HSE06+D3 run on C6H12Se2 (space group No. 2) finished: unit cell dimension a = 4.552 angstrom, b-axis length = 9.727 angstrom, c-axis length = 10.86 angstrom, volumetric mass density = 1.865 g/cm³, average nearest-neighbor distance = 1.185 angstrom, smallest first-neighbour distance of carbon = 1.089 angstrom
r2SCAN run on CrPRu (space group No. 62), (001) biaxial strain, ε = +2.4% finished: unit cell dimension a = 6.324 angstrom, b-axis length = 3.864 angstrom, c-axis length = 6.791 angstrom, volumetric mass density = 7.366 g/cm³, average nearest-neighbor distance = 2.377 angstrom, smallest first-neighbour distance of chromium = 2.538 angstrom
r2SCAN run on BeGeTe4Tl2 (space group No. 42) finished: unit cell dimension a = 12.04 angstrom, b-axis length = 12.12 angstrom, c-axis length = 19.96 angstrom, volumetric mass density = 6.851 g/cm³, average nearest-neighbor distance = 2.725 angstrom
PBEsol run on Na3NpO4 (space group Fmmm) finished: unit cell dimension a = 6.606 angstrom, b-axis length = 9.627 angstrom, c-axis length = 13.20 angstrom, volumetric mass density = 5.854 g/cm³, average nearest-neighbor distance = 2.201 angstrom; vs lab value: a = 13.352, b = 9.629, c = 6.673 Å (295 K, powder X-ray diffraction, on the paper's own axes)
r2SCAN run on Co2Ni5Pt5 (space group No. 12) finished: unit cell dimension a = 11.30 angstrom, b-axis length = 3.650 angstrom, c-axis length = 8.355 angstrom, volumetric mass density = 15.02 g/cm³, average nearest-neighbor distance = 2.560 angstrom, ∠(a, c) of the conventional cell = 117.1 deg
r2SCAN run on BiSe3Te (space group No. 11), pressurized to 6 GPa finished: unit cell dimension a = 6.492 angstrom, b-axis length = 3.836 angstrom, c-axis length = 10.54 angstrom, volumetric mass density = 7.260 g/cm³, average nearest-neighbor distance = 2.719 angstrom, ⟨dNN⟩ (Bi site, 5-fold coordination) = 2.853 angstrom
r2SCAN run on Cu2ZnO4 (space group I41/a), +1.2% biaxial strain in the (001) plane finished: unit cell dimension a = 5.412 angstrom, c-axis length = 9.404 angstrom, volumetric mass density = 6.184 g/cm³, average nearest-neighbor distance = 1.881 angstrom, smallest first-neighbour distance of copper = 1.833 angstrom, longest Cu bond length in the first coordination shell = 1.842 angstrom
HSE06 run on NO3Sr2Ta (space group No. 71) finished: unit cell dimension a = 4.004 angstrom, b-axis length = 4.053 angstrom, c-axis length = 12.65 angstrom, volumetric mass density = 6.766 g/cm³, average nearest-neighbor distance = 2.144 angstrom, smallest first-neighbour distance of strontium = 2.463 angstrom
r2SCAN run on B8NbV7 (space group No. 5), (001) biaxial strain, ε = +2% finished: unit cell dimension a = 4.361 angstrom, b-axis length = 16.61 angstrom, c-axis length = 4.250 angstrom, volumetric mass density = 5.782 g/cm³, average nearest-neighbor distance = 2.031 angstrom, smallest first-neighbour distance of niobium = 2.280 angstrom
r2SCAN run on BaCaCuGe3Zn4 (space group No. 115) finished: unit cell dimension a = 4.275 angstrom, c-axis length = 21.59 angstrom, volumetric mass density = 6.062 g/cm³, average nearest-neighbor distance = 2.676 angstrom, smallest first-neighbour distance of zinc = 2.446 angstrom, longest Zn bond length in the first coordination shell = 2.735 angstrom
r2SCAN run on AlGa4Sb5 (space group No. 8), (11-20) biaxial strain, ε = -0.8% finished: unit cell dimension a = 7.470 angstrom, b-axis length = 4.368 angstrom, c-axis length = 17.75 angstrom, volumetric mass density = 5.298 g/cm³, average nearest-neighbor distance = 2.643 angstrom, smallest first-neighbour distance of gallium = 2.638 angstrom
r2SCAN run on Sb2ZnZr6 (space group No. 189), pressurized to 1 GPa finished: unit cell dimension a = 7.682 angstrom, c-axis length = 3.836 angstrom, volumetric mass density = 7.253 g/cm³, average nearest-neighbor distance = 2.858 angstrom, smallest first-neighbour distance of zirconium = 2.681 angstrom, longest Zr bond length in the first coordination shell = 3.318 angstrom
r2SCAN run on Ge6MoTi2 (space group No. 21), (001) biaxial strain, ε = +0.5% finished: unit cell dimension a = 4.915 angstrom, b-axis length = 8.531 angstrom, c-axis length = 6.698 angstrom, volumetric mass density = 7.420 g/cm³, average nearest-neighbor distance = 2.635 angstrom, smallest first-neighbour distance of molybdenum = 2.649 angstrom
r2SCAN run on BaYAgSe3 (space group Cmcm), -2% biaxial strain in the (001) plane finished: unit cell dimension a = 4.188 angstrom, b-axis length = 13.93 angstrom, c-axis length = 10.87 angstrom, volumetric mass density = 5.979 g/cm³, average nearest-neighbor distance = 2.755 angstrom, smallest first-neighbour distance of silver = 2.607 angstrom; vs lab value: BaYAgSe3 (Cmcm): a = 4.239, b = 14.03, c = 10.636 Å (diffraction, on the paper's own axes)
HSE06 run on Mg2Pb5Se2Te5 (space group No. 160), (0001) biaxial strain, ε = +1.5% finished: unit cell dimension a = 4.471 angstrom, c-axis length = 75.10 angstrom, volumetric mass density = 7.205 g/cm³, average nearest-neighbor distance = 3.091 angstrom, smallest first-neighbour distance of selenium = 2.908 angstrom, longest Se bond length in the first coordination shell = 3.147 angstrom
r2SCAN run on AsIn3Sb2 (space group No. 164), uniaxial strain ε = -0.8% along [0001] finished: unit cell dimension a = 4.179 angstrom, c-axis length = 20.95 angstrom, volumetric mass density = 6.948 g/cm³, average nearest-neighbor distance = 2.942 angstrom, smallest first-neighbour distance of antimony = 2.998 angstrom, longest Sb bond length in the first coordination shell = 3.089 angstrom
r2SCAN run on AsBiTl2 (space group No. 122), (110) biaxial strain, ε = -1.2% finished: unit cell dimension a = 6.603 angstrom, c-axis length = 12.90 angstrom, volumetric mass density = 8.182 g/cm³, average nearest-neighbor distance = 2.779 angstrom, smallest first-neighbour distance of bismuth = 2.952 angstrom, longest Bi bond length in the first coordination shell = 2.971 angstrom
PBEsol run on Al2CCr4Si (space group No. 187) finished: unit cell dimension a = 2.743 angstrom, c-axis length = 28.72 angstrom, volumetric mass density = 5.361 g/cm³, average nearest-neighbor distance = 2.308 angstrom, smallest first-neighbour distance of chromium = 1.923 angstrom, longest Cr bond length in the first coordination shell = 2.743 angstrom
HSE06 run on AgMnTe2Tl (space group No. 22), pressurized to 1 GPa finished: unit cell dimension a = 6.204 angstrom, b-axis length = 6.199 angstrom, c-axis length = 14.95 angstrom, volumetric mass density = 7.188 g/cm³, average nearest-neighbor distance = 2.987 angstrom, smallest first-neighbour distance of tellurium = 2.816 angstrom
r2SCAN run on Ge2IrPtSi2 (space group No. 166), (0001) biaxial strain, ε = +1.2% finished: unit cell dimension a = 4.164 angstrom, c-axis length = 20.07 angstrom, volumetric mass density = 9.733 g/cm³, average nearest-neighbor distance = 2.518 angstrom, smallest first-neighbour distance of germanium = 2.535 angstrom, longest Ge bond length in the first coordination shell = 2.540 angstrom
r2SCAN run on Al2As8BiIn8Sb (space group No. 6) finished: unit cell dimension a = 7.516 angstrom, b-axis length = 4.354 angstrom, c-axis length = 17.87 angstrom, volumetric mass density = 5.455 g/cm³, average nearest-neighbor distance = 2.609 angstrom, ∠(a, c) of the conventional cell = 97.97 deg
r2SCAN run on C2Hf3ScTe2 (space group No. 156) finished: unit cell dimension a = 3.524 angstrom, c-axis length = 13.14 angstrom, volumetric mass density = 10.10 g/cm³, average nearest-neighbor distance = 2.483 angstrom
r²SCAN+D3(BJ) run on BaBi4Cu2 (space group No. 65) finished: unit cell dimension a = 4.617 angstrom, b-axis length = 18.23 angstrom, c-axis length = 4.649 angstrom, volumetric mass density = 9.340 g/cm³, average nearest-neighbor distance = 2.851 angstrom, smallest first-neighbour distance of copper = 2.543 angstrom
PBEsol run on CrGaO6V2 (space group No. 146) finished: unit cell dimension a = 4.941 angstrom, c-axis length = 13.71 angstrom, volumetric mass density = 5.495 g/cm³, average nearest-neighbor distance = 1.933 angstrom